* Pd3AuIn(100) (#63), 9.2 Å film: r²SCAN+SOC vacuum work function 4.81 eV
* PdSeO3 (#12): rVV10 V/N 15.3 Å^3/atom [lab value: PdSeO3 (P21/m): volume = 15.14 Å³/atom (193 K, diffraction)]
* Hf3TaMn4 (#123): DFT (r2SCAN) (remark: doubtful) formation enthalpy -0.02 eV/atom
* Ni5GeSi (#123), substitutional Ga impurity at the Ge site, 1 in 4: MS-PBEl (remark: doubtful: it includes the strain energy of another functional's geometry) substitution energy 0.11 eV
* CdSr3CaO5 (#8): SevenNet-l3i5 (machine-learned potential) formation enthalpy -2.42 eV/atom
* ZrTiSi (#139): DFT (LDA) mean density of states in a window of roughly ±0.2 eV centred on EF 0.931 states/eV per atom
* beta-Si3N4, substitutional Rh impurity at the Si site, 1 in 18: mBJ total magnetization of the cell 1 μB, maximum spin magnetic moment on a single atom 0.538 μB
* Na3CoO2(100) (#136), 4.6 Å film: HISS magnetization M 0.33 μ_B/atom
* Ni3Si (#221), substitutional Be impurity at the Ni site, 1 in 24: PET-OMat-S (machine-learned potential) substitution energy -0.18 eV
* In7NP3As3 (#44), substitutional Si impurity at the In site (site 7 of 7), 1 in 14: hybrid DFT (HSE06) (remark: doubtful: it includes the strain energy of another functional's geometry) substitution energy 1.00 eV
* Y3Ni2Zn(101) (#123), 12.9 Å film: rVV10 vacuum work function 3.75 eV
* Ga2Al5As7 (#44), neutral O interstitial, 28-atom cell, from the pure elements: DFT (PBEsol) defect formation enthalpy ΔHf -1.72 eV
* Fe3Al(10-10) (#194), 8.8 Å film: DFT (LDA) (remark: doubtful: it includes the strain energy of another functional's geometry) E_surf 2.41 J m⁻²
* MnRh3Ga2 (P2/m): DFT (PBEsol) mean density of states in a window of roughly ±0.4 eV centred on EF 0.372 states/eV per atom, spin polarisation near the Fermi level 35.81 %, maximum spin magnetic moment on a single atom 3.656 μB
* α-Ga2O3 (#167), substitutional Ti impurity at the Ga site, 1 in 16: hybrid DFT (HSE06) computed width of the largest electronic gap close to EF 3.299 eV, computed HOMO-LUMO gap 1.472 eV, total magnetization of the cell 1 μB, maximum spin magnetic moment on a single atom 0.886 μB [lab value: undoped Ga2O3 (α, corundum, R-3c): band gap = 5.1 eV]
* Ni2In3 (#164), substitutional Ru impurity at the Ni site, 1 in 12: DFT (r2SCAN) mean density of states in a window of roughly ±0.4 eV centred on EF 0.368 states/eV per atom
* BeMg2SeS2 (#8): DFT (PBEsol) harmonic mean of the directional hole effective masses 0.634 m₀
* K2AgVCl6 (P-3m1), (10-10) surface, 17.8 Å film: DFT (PBEsol) mean density of states in a window of roughly ±0.2 eV centred on EF 0.733 states/eV per atom, spin polarisation near the Fermi level 100 %, maximum spin magnetic moment on a single atom 1.795 μB
* Ag2HgGeS2Te2(110) (#42), 6.0 Å film: HSE12 (remark: doubtful: this k-mesh is coarse for a metal) conduction band minimum below the vacuum level 3.73 eV
* IrNi (#141): DFT (PBEsol) min. optical phonon freq. at Γ (imag. as negative) 152.2 cm^-1
* Mg3RhPt2In3 (#189): PET-OMat-S (machine-learned potential) incompressibility 87 GPa
* skutterudite RhAs3, substitutional Ru impurity at the Rh site, 1 in 8: rVV10 substitution energy 0.66 eV
* MgCoAs(010) (#62), 5.9 Å film: HISS (remark: doubtful: it includes the strain energy of another functional's geometry) E_surf 1.27 J m⁻²
* Ca2Pt6Si3 (#157), substitutional Sn impurity at the Si site, 1 in 9: hybrid DFT (HSE06) substitution energy 1.05 eV